With SCAN, we obtain for tetragonal Co₂Ni (space group #140) (remark: doubtful: it includes the strain energy of another functional's geometry) a heat of formation of 0.20 eV atom⁻¹. With PBE+rVV10L, we obtain for tetragonal KMgScN₂ (space group #115) a heat of formation of -0.84 eV atom⁻¹. With DFT-r2SCAN, we obtain for orthorhombic MgCuO₂ (space group #38) (remark: doubtful: it includes the strain energy of another functional's geometry) a heat of formation of -1.83 eV atom⁻¹. Calculations on NbMoS3Se (space group P3m1) with rev-vdW-DF2 yield a volume per atom of 19.6 Å³ per atom. With PBE+D3(BJ), we obtain for CdI2-type platinum(IV) oxide (+1.2% biaxial strain in the (0001) plane) (remark: without LO-TO splitting) a highest optical phonon frequency at Γ of 547 cm^-1. Measurements on unstrained PtO2 (α, P-3m1) find a highest zone-centre phonon of 560 cm⁻¹ (Eg, highest of Raman-active modes only, Raman scattering). Calculations on monoclinic Mg₁₀TlGa (space group #5) (-4.5% biaxial strain in the (001) plane) with DFT-PBE yield a lattice constant a of 10.32 Å, a b of 5.263 Å, a c of 10.06 Å, a crystal density of 3.283 g/cc, a mean nearest-neighbor separation of 2.997 Å and a minimum first-shell distance around Ga of 2.966 Å. Calculations on InSb (space group Immm) with DFT-PBEsol yield a volume per atom of 26.7 Å³ per atom. When InSb (F-43m) is measured, the volume is 33.85 Å³/atom (diffraction). With WC, we obtain for rhombohedral Nb₂RhCoAl₄ (space group #166) (at 12 GPa) a computed Eg of 0.00 eV. Calculations on orthorhombic As₄S₄TeSe (space group #44) (+1.5% uniaxial strain along [100]) with HSE06@PBE yield a computed lowest direct band-gap energy E_dir of 2.265 eV. With DFT-PBE, we obtain for a 2D sheet of BiSb₃Se₃Te₃ (+1.2% biaxial strain in its plane) (remark: doubtful) an IP of 5.00 eV. With LAK, we obtain for tetragonal La₂FeAlO₆ (space group #87) a maximum local spin moment of 4.140 Bohr magnetons. Calculations on tetragonal Hf₃TiSe₈ (space group #115) with HSEsol yield a computed lowest direct band-gap energy E_dir of 0.701 eV.